Compound, Symmetry, Case, Functional, Remark, Result, experiment
MnCdTe2, I-42d, -, r²SCAN, -, net magnetic moment 0.0 μB/atom, -
Al2Ni3P, R-3m, -, PET-OMat-S (machine-learned potential), -, bulk modulus 160 GPa, -
HfCoSi, F-43m, -0.75% biaxial strain in the (110) plane, GGA-PBEsol, -, "density of states within about 0.2 eV of the Fermi level 1.460 states/eV per atom; mean Fermi velocity 1.696 10⁵ m/s; spin polarisation near the Fermi level -23.00 %; largest spin moment on one atom 0.402 μB; energy relative to the unstrained cell 1.278 meV/atom; mean in-plane stress, positive in tension -1.663 GPa", -
cubic lead hafnate, Pm-3m, -, GGA-PBE, -, volume 14 Å³/atom, "PbHfO3 (Pbam): volume = 14.10 Å³/atom (100 K, diffraction)"
RbNaPb2F6, P4/mmm, -, LDA, without LO-TO splitting, highest zone-center phonon frequency 447 cm-1, -
Al2GaYN4, Pmmm, on the lattice of YScAl2N4, GGA-PBEsol, -, calculated band gap 1.4 eV, -
CuAgCo, P3m1, -, GGA-PBEsol, -, formation energy 0.3 eV/atom, -
O3-sodium cobalt oxide, -, -3% uniaxial strain along [0001], GGA-PBEsol, without LO-TO splitting, highest zone-center phonon frequency 585 cm-1, "unstrained NaCoO2 (alpha, three-layer hexagonal cell, R-3m): highest zone-centre phonon = 586.4 cm⁻¹ (powder, 300 K, Raman)"
ZrGa2-type Al2Ti, -, -, PET-OMat-S (machine-learned potential), without LO-TO splitting, highest zone-center phonon frequency 346 cm-1, -
Mn2CsP2, I4/mmm, -, GGA-PBE, -, density of states within about 0.2 eV of the Fermi level 0.651 states/eV per atom; spin polarisation near the Fermi level -67.68 %; largest spin moment on one atom 1.778 μB, "ordered moment = 2.94 μB (for Mn, 3.5 K, neutron powder diffraction)"
Zr2HfBa3O9, Cmmm, -, HSE06@PBE, -, calculated smallest direct gap 5.315 eV, -
Zn4MgS4Se, R3m, -, PET-MAD-S 1.6 (machine-learned potential), -, volume 21 Å³/atom, -